First-principles data

compound, space group, case, theory, theoretical E_gap [eV], expt.
Ba2SnI6, C2/m, on the lattice of Sr2SnI6, rVV10, 2.1, -
MgIn2S4, P-42m, -, RS-DDH+SOC, 3.2, -
MgZnO2, R3m, +2.4% biaxial strain in the (10-10) plane, GW (G0W0@r2SCAN), 3.5, Mg0.5Zn0.5O (alloy): band gap 4.5 eV (film)
Hf3Rh, Fm-3m, -, r2SCAN, 0.0, -
ordered Zn0.5Cd0.5Te, Cm, -, revPBE0, 2.4, -
In2GaP2Sb, I-4m2, at 1 GPa, vdW-DF3-opt2, 0.0, -
Mn2BiSe, C2/m, -, PBEsol+DMFT, 0.0, -
2H-WTe2, P63/mmc, -, GW (G0W0@HSE06), 1.2, "WTe2 (1T', 6-layer polytype): band gap 0.06 eV (quantum spin Hall monolayer on bilayer graphene/6H-SiC, ARPES)"
LaAu2Zn2, I4/mmm, -, HSE06, 0.0, -
In3Zn2Sn, P4/mmm, -, r2SCAN, 0.0, -
Ca2CuO2Br, R-3m, -, M06, 5.3, -
SrZrAsPO8, Cm, -, HSE06, 5.7, -
Gd2O2S, P-3m1, on the lattice of Er2O2S, HISS, 4.4, "unstrained Gd2O2S (P-3m1): optical gap 4.6 eV (roughly, at an unstated temperature)"
PNO, P32, -, GLLB-SC, 8.6, -
Au2Zn3, R-3m, -, r2SCAN+D3(BJ), 0.0, -
W3Mo6MnCr2, Imm2, -, r2SCAN, 0.0, -
Cu3Au-type HfPt3, -, -2.25% biaxial strain in the (001) plane, HSE06, 0.0, -
PtAl6Ge2, P-62m, -, HSE06, 0.0, -
D019 MoCo3, P63/mmc, -, LDA, 0.0, -
GeGa2O4, Ama2, +1% biaxial strain in the (010) plane, HSE12, 5.0, -
ZnCrF6, R-3, -, vdW-DF-C09, 0.0, -
ScZnAlO4, R3m, -, HSE06, 5.1, -
SrCaSi, F-43m, -, HSE06, 0.9, -
TiIrBi, F-43m, at 2 GPa, vdW-DF-cx, 0.8, -